crystal  symmetry  functional  formation enthalpy [eV atom⁻¹]  experiment
ScPuS3  Pnma  DFT-r2SCAN  -2.17  -
RbSe2IO8  C2/m  DFT-r2SCAN  -0.77  -
Sr3InO  C2/m, #12  r2SCAN+rVV10  -1.34  -
CsKTiSeS2  C2/m, #12  r2SCAN+rVV10  -1.56  -
Zr2MnIr  P4/mmm  DFT-r2SCAN  -0.48  -
Tb3CuSnSe7  P63, #173  DFT-r2SCAN  -1.50  -
Sc6Mg2Co  Amm2, #38  DFT-r2SCAN  -0.02  -
Rh3PtSi2  Pmc21, #26  DFT-r2SCAN  -0.73  -
Cu2IrIn  P4/mmm, #123  DFT-r2SCAN  -0.05  -
Rb3LiTc2O8  P-3m1, #164  DFT-r2SCAN  -1.82  -
Sc2W3Ge4  P21/c, #14  DFT-r2SCAN  -0.35  -
CaMnCmTiO6  Pc, #7  r2SCAN+U  -3.15  -
CaMn3(CO3)4  R32, #155  r2SCAN+U  -2.01  -
La3NpO4Cl4  P4mm, #99  r2SCAN+U  -3.45  -
Ba8PtAu2Zn  P2/m, #10  DFT-r2SCAN  -0.47  -
KTlIn2Te4  I422, #97  r2SCAN+rVV10  -0.68  -
NaLa3GeS7  P63  DFT-r2SCAN  -1.90  -
Cs3TiCl6  C2/c, #15  r2SCAN+U+rVV10  -2.21  -
Y4ZnSe2S  P2/m, #10  DFT-r2SCAN  -1.68  -
Tl3AgTe2  P21/c, #14  r2SCAN+rVV10  -0.29  formation enthalpy -149.1 kJ/mol (298 K, EMF)
Ni2PdAl2  P4/mbm, #127  DFT-r2SCAN  -0.58  -
Li2BaSi  Pmmn  DFT-r2SCAN  -0.34  -
TlCuScSe3  P21/m, #11  r2SCAN+rVV10  -1.00  -
GdEr4Al15  R-3m  DFT-r2SCAN  -0.46  -